| Crystal | Symmetry | Case | expt. | Method | Computed band gap [eV] |
|---|---|---|---|---|---|
| hexagonal potassium antimonide | - | - | band gap = 1.1 eV (α) | HSE06@PBE | 1.00 |
| (001) A-type lanthanum oxide surface | - | slab thickness = 18.1 Å | bulk La2O3 (P-3m1): band gap = 5.5 eV (optical edge) | PBE | 3.99 |
| monoclinic Li3InCo2O6 | C2/m | - | - | LDA | 0.86 |
| tetragonal WZr2TiN4 | P4/mmm | - | - | PBE | 0.00 |
| (11-20) trigonal SnSi5 surface | P3m1 | slab thickness 4.0 Å, H-passivated | - | PBE | 2.06 |
| monoclinic ZrGe2Si3N8 | Pm | - | - | PBEsol | 2.25 |
| (100) MnP-type nickel monosilicide surface | - | slab thickness = 10.2 Å | bulk NiSi (Pnma): band gap = 0 eV (a metal, no gap) | r2SCAN+rVV10 | 0.00 |
| 3C-aluminum nitride | - | - | band gap = 5.34 eV (zincblende) | PBE+D3(BJ) | 3.30 |
| Rb2ZrF6 | P-3m1 | - | - | HSE06 | 9.27 |
| (010) orthorhombic Y2Sc2AlPN4 surface | Imm2 | slab thickness = 6.8 Å | - | PBE | 0.00 |
| rhombohedral PbSnSSe | R3m | - | - | PBE | 0.15 |
| monoclinic ScAlN2 | Cm | - | - | PBEsol | 0.72 |
| (010) monoclinic Nb2As3P surface | Cm | slab thickness = 6.7 Å | - | HSE06 | 0.00 |
| Na2AlInSi4O12 | C2 | - | - | PBE+D3 | 4.23 |
| rhombohedral Al2PAs | R3m | - | - | r2SCAN | 1.72 |
| (110) cubic RuGe surface | Pm-3m | slab thickness = 8.6 Å | bulk RuGe (B20 cubic, P213): band gap = 0.15 eV (ceramic, electrical resistivity) | HSE06 | 0.00 |